Ba2KO6Br (space group R-3) by PBEsol -> electron band mass 0.66 mₑ
C6H9N3S2 (space group P21), -1.2% biaxial strain in the (001) plane by r2SCAN+D3(BJ)-ATM -> electron band mass 2.65 mₑ
tetragonal TiSrO3 (space group I4/mcm), P = 3 GPa by PBEsol -> electron band mass 0.58 mₑ [experimental value: TiSrO3 (I4/mcm) at ambient pressure: electron mass = 1.5 m_e (single crystal, quantum oscillations)]
C2H4O2SSe (space group Pc) by r2SCAN+D3(BJ) -> electron band mass 1.01 mₑ
Ca6SO2Cl6 (space group P-31m) by LDA -> electron band mass 0.82 mₑ
HfZnO3 (space group Pnma) by PBEsol -> electron band mass 0.35 mₑ
ZnTl2F4 (space group I4/mmm) by BLYP -> electron band mass 0.52 mₑ
C7H3ClN2O2 (space group P-1) by r2SCAN+D3(BJ) (remark: doubtful) -> electron band mass 8.07 mₑ
3R-AgInO2, +3.38% shear, axes [1-100] and [11-20] by PBEsol (remark: doubtful: the gap is so narrow that the bands may be inverted) -> electron band mass 0.30 mₑ
CaF2 (space group Pnma) by r2SCAN -> electron band mass 0.58 mₑ
Mg2Ba2Sb3 (space group C2/m) by r2SCAN (remark: doubtful) -> electron band mass 0.47 mₑ
C5H7I2N5 (space group Pnma) by r2SCAN+D3(BJ)+SOC -> electron band mass 2.82 mₑ
ZnSnSSe (space group P3m1) by LAK -> electron band mass 0.62 mₑ
NaLi2LaP2 (space group P-3m1) by LDA -> electron band mass 0.43 mₑ
Al8PAs3Sb4 (space group C2), +0.75% [010] uniaxial strain by optB88-vdW -> electron band mass 0.34 mₑ
TiBi2CaO6 (space group R3) by r2SCAN -> electron band mass 1.63 mₑ
P2-NaCoO2 (space group P63/mmc), +3% shear strain between [1-100] and [0001] by LMBJ (remark: doubtful) -> electron band mass 1.95 mₑ
Li2GeF6 (space group P321) by PBEsol -> electron band mass 0.83 mₑ
AgCuSb2S4 (space group Pmn2_1) by PBEsol -> electron band mass 0.56 mₑ
NaB6C (space group Amm2), (001) in-plane biaxial strain of +3% by rMGGAC -> electron band mass 0.36 mₑ
CdInGaGeN4 (space group I-4), -2% uniaxial strain along [100] by LAK -> electron band mass 0.14 mₑ
SnPSe (space group Pnna), (001) in-plane biaxial strain of -2% by rev-vdW-DF2 -> electron band mass 0.50 mₑ
CdCu2SiS2Se2 (space group C2), +1.5% shear, axes [100] and [010] by HSE06 -> electron band mass 0.18 mₑ
Sc2Si4O11 (space group P-1), at 1.5 GPa by LDA -> electron band mass 1.54 mₑ